{"formula": "Rb2NaMnO4", "sg": "P21/m", "case": "(100) surface, ending in Na over 2 O", "xc": "r²SCAN+U", "surface energy [J m⁻²]": 0.4}
{"formula": "AgHg2BS4", "sg": "Pmn21", "case": "Ag on Hg's site, in the growth that favours it most", "xc": "r²SCAN with HSE06 band edges", "formation energy ΔE_f with the Fermi level at the center of the bandgap [eV]": 0.15}
{"formula": "C₁₀H₈Cl₂Cu₂N₂", "sg": "P2₁/c, monoclinic", "xc": "r²SCAN+rVV10", "atomic volume [Å³ per atom]": 11, "measured": "volume 11.23 Å³/atom (100 K, diffraction)"}
{"formula": "zinc beryllium sulfide (Zn₄BeS₅)", "sg": "I4̄m2, tetragonal", "case": "interstitial hydrogen atom", "xc": "r²SCAN with HSE06 band edges", "(1+/1−) level relative to the valence band maximum [eV]": 2.17, "(1+/1−) level's depth below the conduction band minimum [eV]": 1.59}
{"formula": "dicalcium hexaborate", "sg": "P2₁/c, monoclinic", "case": "lithium at the calcium position, site 4e at 0.42 0.16 0.64", "xc": "r²SCAN with HSE06 band edges", "remark": "further charges may be stable", "(0/1−) level relative to the valence band maximum [eV]": 1.73, "(0/1−) level's depth below the conduction band minimum [eV]": 5.79}
{"formula": "NiPt3Si4", "sg": "P21/m", "case": "(10-1) surface, ending in PtSi over Pt", "xc": "r²SCAN", "outward shift δz of outer Si atoms with respect to mid-slab [angstrom]": 0.00, "outward shift δz of outer Pt atoms with respect to mid-slab [angstrom]": -0.19}
{"formula": "ferroelectric lithium metaniobate", "case": "chromium at the lithium position", "xc": "DD-RSH-CAM", "remark": "further charges may be stable", "(4+/3+) level relative to the valence band maximum [eV]": 1.37, "(4+/3+) level's depth below the conduction band minimum [eV]": 4.84, "(3+/2+) level relative to the valence band maximum [eV]": 1.61, "(3+/2+) level's depth below the conduction band minimum [eV]": 4.60, "(2+/1+) level relative to the valence band maximum [eV]": 5.12, "(2+/1+) level's depth below the conduction band minimum [eV]": 1.08}
{"formula": "boron nitride", "sg": "R3m, rhombohedral", "xc": "r²SCAN+rVV10", "exfoliation energy normalised by in-plane area [meV/Å^2]": 22.1, "E_exf per atom [meV/atom]": 60, "ionization potential of the 2D sheet [eV]": 6.04, "χ (monolayer) [eV]": 0.84}